How well do first-principles methods describe Rb3(CO3)F (R-3c)?

### Volume
| source | value | notes |
|---|---|---|
| r2SCAN+rVV10 | 18.16 Å³/atom | calculated |
| GGA-PBE | 19.99 Å³/atom | calculated |
| r²SCAN | 18.72 Å³/atom | calculated |
| lab | 18.92 Å³/atom | diffraction |